Simulation summary

compound  symmetry  method  volume [Å³/atom]  experimental value
sodium tetrafluoroaluminate  C2/m, no. 12  r2SCAN meta-GGA  13.8  NaAlF4 (Cmcm): volume 11.84 Å³/atom (diffraction)
Ca3Zr2Ta2N8  C2, no. 5  r2SCAN meta-GGA  13.5  -
ZrSnO4  P2/c, no. 13  r2SCAN+rVV10  12.1  -
Sr4Pd9Ag4H2  R-3m, no. 166  r2SCAN meta-GGA  18.9  -
ordered Hf0.5Zr0.5O  P-6, no. 174  r2SCAN meta-GGA  12.7  -
InSb2O4Cl  P4/mmm, no. 123  r2SCAN meta-GGA  15.2  -
ThIrSn  P-62m  r2SCAN meta-GGA  22.7  -
LaNi4Cu  P-6m2, no. 187  r2SCAN meta-GGA  14.2  -
K4NaAlO4  I222, no. 23  r2SCAN meta-GGA  17.2  -
Nb3TeCl7  P3m1, no. 156  r2SCAN+rVV10  24.8  -
Cs2Cu7Se6  R32  r2SCAN meta-GGA  21.9  -
zavaritskite (bismuth oxyfluoride)  -  optB86b-vdW  14.6  volume 14.57 Å³/atom (diffraction)
Ra2Pd2AuTl  Cm, no. 8  r2SCAN meta-GGA  29.0  -
Lu5Pt2Ga  I4/mcm  r2SCAN meta-GGA  23.0  -
cubic perovskite barium stannate  -  r2SCAN meta-GGA  14.1  volume 13.87 Å³/atom (diffraction)
Nb3BrCl6  I4/mmm, no. 139  r2SCAN+rVV10  24.9  -
KAcSbH  P4/nmm, no. 129  r2SCAN+rVV10  30.8  -
Cs3MgCl5  I4/mcm, no. 140  r2SCAN+rVV10  33.8  -
Ti3V2Ga3  P63/mcm  r2SCAN meta-GGA  15.5  -
NaTa3N5  Cmcm, no. 63  DFT (PBE)  12.0  volume 11.69 Å³/atom (diffraction)
α-cesium tin bromide  -  r2SCAN+rVV10  38.5  -
MgMoO3  C2/m, no. 12  r2SCAN meta-GGA  10.9  -
Te3I  C2/m  rev-vdW-DF2  35.0  -
LaIr3Si2  P6/mmm  r2SCAN+rVV10  16.7  -
CaPtGe3  I4mm  r2SCAN meta-GGA  19.8  -
CaO2  C2/c  r2SCAN+rVV10  12.2  -
LuNiSi3  Cmmm, no. 65  r2SCAN meta-GGA  15.6  -
Ce2Os  I4/mmm, no. 139  DFT (PBE)  21.4  -
α-lithium nitride  -  r2SCAN meta-GGA  10.9  volume 11.36 Å³/atom (diffraction)
LaGeI  R-3m, no. 166  r2SCAN+rVV10  32.5  -
NaCl-type cesium iodide  -  r2SCAN+rVV10  56.7  CsI (Pm-3m): volume 47.62 Å³/atom (diffraction)
Rb2NaAgH4  I-4, no. 82  r2SCAN meta-GGA  19.2  -